First-principles data

ReS4W [P-3m1, #164], at the lattice parameters of TaWS4; DFT-PBEsol; net magnetization 0.00 μB/atom
N4VZn4 [P-43m, #215]; hybrid DFT (HSE06); net magnetization 0.11 μB/atom
NdTe [Fm-3m]; DFT (LDA); net magnetization 1.96 μB/atom
Rb2VPAs [Immm], at 3 GPa; DFT-PBEsol; net magnetization 0.40 μB/atom
SeTeV, nanosheet, at the lattice parameters of MoSeTe; hybrid DFT (HSE06); net magnetization 0.33 μB/atom
BeCrLi2O4 [C222_1, #20]; DFT (r2SCAN); net magnetization 0.25 μB/atom
HfO8Ti2V [Pmmm, #47], [010]–[001] shear strain: +1.8%; DFT (r2SCAN); net magnetization 0.08 μB/atom
MnCo [P4/mmm], -1% biaxial strain in the (110) plane; LDA (VWN); net magnetization 0.25 μB/atom
Co2FeS4 [C2/m, #12]; SCAN; net magnetization 0.29 μB/atom
Mn2O8Pb2Sn [C2, #5]; PBE+U; net magnetization 0.31 μB/atom
L12 FePd3 [Pm-3m, #221]; SCAN; net magnetization 1.12 μB/atom; vs lab value: saturation moment per atom 1.09 μB (Cu3Au type, 0 K, ordered state)
spinel CdCr2S4 [Fd-3m], spins ferromagnetic; vdW-DF-cx; net magnetization 0.86 μB/atom; vs lab value: CdCr2S4 (spinel, Fd-3m): saturation moment per atom 0.86 μB
FeNi [Pm-3m, #221], at a pressure of 7.5 GPa; DFT (LDA); net magnetization 1.71 μB/atom; vs lab value: Fe0.5Ni0.5 (alloy, Fm-3m) at ambient pressure: saturation moment per atom 1.65 μB (magnetisation)
S4Se2V3 [P-3m1, #164], at the lattice parameters of Sn3S4Se2; DFT (r2SCAN); net magnetization 0.37 μB/atom
In2Mn2O7 [Fd-3m, #227], ferromagnetic configuration; hybrid DFT (HSE06); net magnetization 0.55 μB/atom
CoCu2Ni2 [R3m, #160]; vdW-DF; net magnetization 0.44 μB/atom
Sr2MgReO6 [Fm-3m], at 20 GPa; WC; net magnetization 0.00 μB/atom
fcc Co; optB88-vdW; net magnetization 1.59 μB/atom; vs lab value: saturation moment per atom 1.7 μB (fcc, approximate value)
CrSe2, nanosheet; WC; net magnetization 0.72 μB/atom
Heusler Co2FeIn [Fm-3m, #225]; DFT-PBEsol; net magnetization 1.27 μB/atom
BrMn2P [Cm, #8], [100] axis strained uniaxially by +1%; DFT-PBE; net magnetization 0.00 μB/atom
CdO8V4Zn [F-43m, #216]; DFT-PBE; net magnetization 0.29 μB/atom
bcc Fe [Im-3m]; DFT-PBE; net magnetization 2.13 μB/atom; vs lab value: saturation moment per atom 2.22 μB (ground state)
FeSe4Ta [P-6m2, #187], at the lattice parameters of FeTaS4; DFT (LDA); net magnetization 0.23 μB/atom
CuO2Sn [Imma, #74]; PBE+D3(BJ) (remark: not the ground state); net magnetization 0.17 μB/atom
K2NiF4-type MnO4Sr2; SCAN; net magnetization 0.43 μB/atom
RuPd2Co3Si3 [Amm2]; DFT (r2SCAN); net magnetization 0.42 μB/atom
Au2B2Ni2Rh [Pbam, #55]; DFT-PBE; net magnetization 0.00 μB/atom
CrNa4O5Pd [Cmcm, #63]; PBE+U; net magnetization 0.18 μB/atom
MnZnO2 [P3m1]; TPSS (remark: not the ground state); net magnetization 1.24 μB/atom
Cr2HF [P-4m2], at 6 GPa; DFT (r2SCAN) (remark: not the ground state); net magnetization 1.37 μB/atom
FeMnNiPt [Pmmm, #47], [100]–[010] shear strain: +2.25%; DFT-PBEsol; net magnetization 0.00 μB/atom